Calculated properties

Experimentally, InGdO3 (P63cm) has a highest zone-centre phonon of 607 cm⁻¹ (powder, Raman scattering). InGdO3 [C2/m, #12] was studied in SevenNet-l3i5 (machine-learned potential) (remark: without LO-TO splitting), where its maximum zone-center phonon frequency (no LO-TO splitting) equals 608 1/cm.

In experiments on Ge (P63/mmc), the highest zone-centre phonon is 299 cm⁻¹ (4-layer polytype, powder, Raman). Within PBEsol, lonsdaleite Ge (remark: without LO-TO splitting) is found to have a maximum zone-center phonon frequency (no LO-TO splitting) of 286 1/cm.

AgYSi [P-62m, #189] was studied in AM05, where its near-Fermi-level density of states (DOS, window half-width ≈ 0.2 eV) equals 0.165 states/eV per atom.

MoK2Cl6 [Fm-3m, #225] ((111) in-plane biaxial strain of +0.75%) was studied in PBEsol, where its magnetization M equals 0.22 μB/atom.

A 2D sheet of ordered PbS0.5Se0.5 was studied in r²SCAN, where its average in-plane Young's modulus of the sheet equals 39.19 N/m.

Within PBE, Ca2Mn5Co12 [R-3m] is found to have a magnetization M of 1.06 μB/atom.

TlV8O13 [P1, #1] was studied in PBE+U, where its average volume per atom equals 11.8 Å^3/atom.

Within PBE, Ga3Y [Pm-3m, #221] (constrained to the YAl3 lattice) is found to have a near-Fermi-level density of states (DOS, window half-width ≈ 0.2 eV) of 0.406 states/eV per atom, an average vF of 7.624 10⁵ m/s, a G_VRH of 39.68 GPa, a polycrystalline Young's modulus (Hill) of 100.3 GPa, an elastic stiffness coefficient c11 of 122.7 GPa and an elastic stiffness coefficient c12 of 45.22 GPa.

FeAs [Pnma] (on the lattice of FeP) was studied in PBE (remark: doubtful), where its near-Fermi-level density of states (DOS, window half-width ≈ 0.2 eV) equals 0.274 states/eV per atom.

CdSnN2 [P-4m2] was studied in PET-OMat-S (machine-learned potential), where its K0 equals 117 GPa.

Na2AgN [P4/mmm, #123] was studied in PBEsol, where its K0 equals 37 GPa.

Within PBE+D3(BJ), ordered WS1.5Se0.5 [P3m1, #156] ((0001) in-plane biaxial strain of -2.4%) is found to have a lattice strain perpendicular to the (0001) planes of 0.827 %.

Within HSEsol, Sc2GaN3 [P-3m1] is found to have a theoretical minimum direct band gap of 3.158 eV.

In experiments on unstrained VBaSe3 (P63/mmc), a = 6.999, c = 5.862 Å (295 K). hexagonal VBaSe3 ((0001) in-plane biaxial strain of +3%) was studied in PBE, where its lattice constant a equals 7.226 Å, its cell length c equals 5.913 Å, its volumetric mass density equals 5.281 g/cm³, its average nearest-neighbor distance equals 2.745 Å, its shortest Ba–neighbor distance in the first coordination shell equals 3.613 Å and its maximum distance from Ba to its first-shell neighbors equals 3.639 Å.

Within vdW-DF-cx, Cu5Ag3O4 [Cm, #8] (ε_biax = +3% in the (001) plane, all other strains zero) (remark: doubtful: the gap is so narrow that the bands may be inverted) is found to have a CBM effective mass of 0.89 mₑ.

YNiO3 [R-3c] was studied in PBE (remark: doubtful: it includes the strain energy of another functional's geometry), where its E_form equals -2.12 eV atom⁻¹.

Ag2Sb2S3Te3 [Cm, #8] was studied in PBE+D3(BJ) (remark: doubtful: it includes the strain energy of another functional's geometry), where its E_form equals 0.03 eV atom⁻¹.

Within PET-OMAD-S (machine-learned potential), Si2GeSb4 [P21/m] is found to have an E_form of 0.34 eV atom⁻¹.

greenockite (CdS) ((0001) in-plane biaxial strain of +2%) was studied in PBE, where its lattice strain perpendicular to the (0001) planes equals -1.725 %.

Within LDA, K6ZnS4 [P63mc] (+1.5% uniaxial strain along [11-20]) is found to have a CBM effective mass of 0.33 mₑ.

Within PBE, InNiZr2Zn [Cmmm, #65] is found to have an average volume per atom of 18.4 Å^3/atom.

Within SCAN, stannite-type SnZnCu2S4 (remark: doubtful: it includes the strain energy of another functional's geometry) is found to have an energy difference ΔE with respect to the I-4 phase of 2.82 meV atom⁻¹.

Within r²SCAN, FeW [Cmmm, #65] ((001) in-plane biaxial strain of -3.6%) is found to have a magnetization M of 0.00 μB/atom.

Mo5Cr2 [Fmmm] was studied in PBEsol, where its E_form equals 0.08 eV atom⁻¹.

When CrO2 (P42/mnm) is measured, the volume is 9.50 Å³/atom (diffraction). Within MACE-MPA-0 (machine-learned potential), CrO2 [Pbcn, #60] is found to have an average volume per atom of 10.0 Å^3/atom.

Within SCAN, Ga2In3AsSb4 [R3m, #160] ((0001) in-plane biaxial strain of -2.4%) is found to have a theoretical electronic band gap of 0.00 eV.

skutterudite IrSb3 (-2.4% strain along the [111] axis, no transverse cell relaxation) was studied in SevenNet-0 (machine-learned potential) (remark: without LO-TO splitting), where its maximum zone-center phonon frequency (no LO-TO splitting) equals 185 1/cm.

Cu4SnP10 [R3m] was studied in MACE-MPA-0 (machine-learned potential), where its E_form equals -0.14 eV atom⁻¹.

Measurements on MgZnO2 (alloy, P63mc) find a band gap of 4.5 eV (film). MgZnO2 [R3m] (+2.4% uniaxial strain along [11-20]) was studied in HSE06@PBE, where its theoretical minimum direct band gap equals 3.266 eV.

Hf4TiCN4 [R3m] was studied in PW91, where its near-Fermi-level density of states (DOS, window half-width ≈ 0.2 eV) equals 0.300 states/eV per atom.

As measured, HfN (Fm-3m) has a C44 of 150 GPa (rock salt), a Poisson's ratio of 0.25 (cubic) and a Debye temperature of 291 K (NaCl type, 298 K, diffraction, X-ray Debye-Waller factors). rock-salt HfN [Fm-3m, #225] was studied in r²SCAN, where its elastic stiffness coefficient c33 equals 629.7 GPa, its elastic stiffness coefficient c44 equals 128.9 GPa, its VRH Poisson's ratio equals 0.257, its speed of sound (longitudinal, polycrystalline) equals 6.091 km s⁻¹, its isotropic aggregate VS equals 3.483 km s⁻¹ and its θD from the mean sound velocity equals 510.7 K.

Within PET-OMat-S (machine-learned potential), Pd2CoRuSi8 [P2/m, #10] (remark: doubtful: it relaxed to a cell whose proportions differ from the given one's by over 8%) is found to have a lowest q = 0 optical phonon frequency ν_opt (minus sign if imaginary) of 62.39 1/cm.